Simulation summary

r2SCAN+D3(BJ) predicts that ZnTe [R-3m] has an average volume per atom of 28 Å3/atom. In experiments on ZnTe (F-43m), the volume is 28.08 Å³/atom (diffraction).
DD-RSH-CAM+SOC gives HgNO2 [P21/c] a theoretical direct gap Eg,dir of 4.661 eV.
MACE-MPA-0 (machine-learned potential) gives cubic AlCoMn2 [F-43m] (ε_[001] = -1%, uniaxial) a lowest ω_opt(Γ) (< 0 if imaginary) of 165.4 cm⁻¹.
PBEsol predicts that tetragonal BiLa2O2PPd2 [P4mm] has an electronic density of states near the Fermi level (within about 0.2 eV) of 0.485 states/eV per atom, a Hill shear modulus of 33.43 GPa, a VRH Young's modulus of 88.08 GPa, a C11 of 153.6 GPa, a C12 of 62.51 GPa and a C13 of 65.15 GPa.
SevenNet-0 (machine-learned potential) predicts that tetragonal Mo3TaW [I4mm] has an average volume per atom of 16 Å3/atom.
HSE06 gives cubic Al2OY6 [Fm-3m] (remark: doubtful: it includes the strain energy of another functional's geometry) an E_f of -0.9 eV/atom.
PBEsol gives tetragonal GeIr6Si [I-42m] a bulk modulus of 322 GPa.
LDA predicts that Bi4SeTe5 [C2/m] has an E_f of -0.1 eV/atom.